{"compound": "LiGaSe2", "space_group": "I-42d", "method": "DFT-PBEsol", "remark": "without LO-TO splitting", "highest-frequency Γ mode without LO–TO splitting [cm-1]": 343}
{"compound": "HfMoN2", "space_group": "P-6m2, no. 187", "system": "at the lattice parameters of HfNbN2", "method": "DFT-r2SCAN", "remark": "without LO-TO splitting", "highest-frequency Γ mode without LO–TO splitting [cm-1]": 490}
{"compound": "AlBNAs", "space_group": "R3m, no. 160", "method": "DFT-PBEsol", "remark": "without LO-TO splitting", "highest-frequency Γ mode without LO–TO splitting [cm-1]": 870}
{"compound": "W4Al2CN", "space_group": "P-3m1, no. 164", "method": "DFT-r2SCAN", "remark": "without LO-TO splitting", "highest-frequency Γ mode without LO–TO splitting [cm-1]": 723}
{"compound": "Ti", "space_group": "P6/mmm, no. 191", "system": "at p = 3 GPa", "method": "GFN1-xTB (tight binding)", "remark": "without LO-TO splitting", "highest-frequency Γ mode without LO–TO splitting [cm-1]": 289}
{"compound": "CaZn5", "space_group": "P6/mmm, no. 191", "method": "DFT-PBEsol", "remark": "without LO-TO splitting", "highest-frequency Γ mode without LO–TO splitting [cm-1]": 240}
{"compound": "fluorite-type AuAl2", "system": "+1.6% equibiaxial strain in (110), other strain components zero", "method": "DFT-PBEsol", "remark": "without LO-TO splitting", "highest-frequency Γ mode without LO–TO splitting [cm-1]": 249}
{"compound": "TaWC", "space_group": "P3m1, no. 156", "method": "DFT-PBEsol", "remark": "without LO-TO splitting", "highest-frequency Γ mode without LO–TO splitting [cm-1]": 682}
{"compound": "LiHgN", "space_group": "F-43m, no. 216", "method": "DFT-PBEsol", "remark": "without LO-TO splitting", "highest-frequency Γ mode without LO–TO splitting [cm-1]": 285}
{"compound": "Sr2Si", "space_group": "Pnma, no. 62", "method": "DFT-PBEsol", "remark": "without LO-TO splitting", "highest-frequency Γ mode without LO–TO splitting [cm-1]": 231}
{"compound": "KNa2Sb", "space_group": "Fm-3m, no. 225", "system": "at p = 6 GPa", "method": "DFT-PBEsol", "remark": "without LO-TO splitting", "highest-frequency Γ mode without LO–TO splitting [cm-1]": 191}
{"compound": "rhombohedral LaAlO3", "space_group": "R-3c", "system": "at 6 GPa", "method": "DFT-PBEsol", "remark": "without LO-TO splitting", "highest-frequency Γ mode without LO–TO splitting [cm-1]": 790}
{"compound": "hcp Cd", "space_group": "P6_3/mmc, no. 194", "method": "DFT-r2SCAN", "remark": "without LO-TO splitting", "highest-frequency Γ mode without LO–TO splitting [cm-1]": 91}
{"compound": "anti-La2O3-type Mg3Sb2", "system": "at p = 3 GPa", "method": "DFT-PBEsol", "remark": "without LO-TO splitting", "highest-frequency Γ mode without LO–TO splitting [cm-1]": 261}
{"compound": "LiZnGe", "space_group": "P6_3mc, no. 186", "method": "DFT-PBEsol", "remark": "without LO-TO splitting", "highest-frequency Γ mode without LO–TO splitting [cm-1]": 322}
{"compound": "InAuPtSn", "space_group": "P3m1, no. 156", "method": "DFT-r2SCAN", "remark": "without LO-TO splitting", "highest-frequency Γ mode without LO–TO splitting [cm-1]": 180}
{"compound": "ordered Cd0.5Hg0.5S", "space_group": "P3m1, no. 156", "method": "PET-OMAD-S (machine-learned potential)", "remark": "without LO-TO splitting", "highest-frequency Γ mode without LO–TO splitting [cm-1]": 289}
{"compound": "B2 CoAl", "space_group": "Pm-3m", "method": "DFT (LDA)", "remark": "without LO-TO splitting", "highest-frequency Γ mode without LO–TO splitting [cm-1]": 349}
{"compound": "cubic SrF2", "space_group": "Fm-3m", "system": "-2.4% biaxial strain in the (001) plane", "method": "PET-OMat-S (machine-learned potential)", "remark": "without LO-TO splitting", "highest-frequency Γ mode without LO–TO splitting [cm-1]": 294, "observed": "unstrained SrF2 (fluorite, Fm-3m): highest zone-centre phonon 383 cm⁻¹ (300 K)"}
{"compound": "D022 TaNi3", "space_group": "I4/mmm", "method": "PET-OMAD-S (machine-learned potential)", "remark": "without LO-TO splitting", "highest-frequency Γ mode without LO–TO splitting [cm-1]": 244}
{"compound": "B2 YZn", "space_group": "Pm-3m", "method": "DFT-PBEsol", "remark": "without LO-TO splitting", "highest-frequency Γ mode without LO–TO splitting [cm-1]": 145}
{"compound": "B2 YAu", "space_group": "Pm-3m, no. 221", "method": "DFT-PBEsol", "remark": "without LO-TO splitting", "highest-frequency Γ mode without LO–TO splitting [cm-1]": 104}
{"compound": "WIr2Cu", "space_group": "P4/mmm, no. 123", "method": "PET-MAD-S 1.6 (machine-learned potential)", "remark": "without LO-TO splitting", "highest-frequency Γ mode without LO–TO splitting [cm-1]": 223}
{"compound": "LiPN2", "space_group": "I-42d, no. 122", "system": "at p = 20 GPa", "method": "DFT-PBEsol", "remark": "without LO-TO splitting", "highest-frequency Γ mode without LO–TO splitting [cm-1]": 1094}
{"compound": "InGaAlN3", "space_group": "P3m1, no. 156", "method": "PET-MAD-S 1.6+D3(BJ) (machine-learned potential)", "remark": "without LO-TO splitting", "highest-frequency Γ mode without LO–TO splitting [cm-1]": 773}
{"compound": "PtCuAl2", "space_group": "P3m1, no. 156", "method": "DFT-r2SCAN", "remark": "without LO-TO splitting", "highest-frequency Γ mode without LO–TO splitting [cm-1]": 375}
{"compound": "rock-salt BaS", "space_group": "Fm-3m", "method": "DFT-PBE", "remark": "without LO-TO splitting", "highest-frequency Γ mode without LO–TO splitting [cm-1]": 137, "observed": "highest zone-centre phonon 150 cm⁻¹ (infrared reflection TO mode)"}
{"compound": "L12 ScAl3", "method": "DFT-PBEsol", "remark": "without LO-TO splitting", "highest-frequency Γ mode without LO–TO splitting [cm-1]": 338}
{"compound": "LiAg2Al", "space_group": "Fm-3m, no. 225", "method": "PET-OMAD-S (machine-learned potential)", "remark": "without LO-TO splitting", "highest-frequency Γ mode without LO–TO splitting [cm-1]": 366}
{"compound": "HfTaCu2", "space_group": "P-6m2, no. 187", "method": "PET-OMAD-S (machine-learned potential)", "remark": "without LO-TO splitting", "highest-frequency Γ mode without LO–TO splitting [cm-1]": 205}
{"compound": "ordered In0.75Ga0.25Sb", "space_group": "P-43m, no. 215", "method": "DFT (LDA)", "remark": "without LO-TO splitting", "highest-frequency Γ mode without LO–TO splitting [cm-1]": 198}
{"compound": "CdMg2Bi2", "space_group": "P-3m1, no. 164", "method": "PET-MAD-S 1.6 (machine-learned potential)", "remark": "without LO-TO splitting", "highest-frequency Γ mode without LO–TO splitting [cm-1]": 220}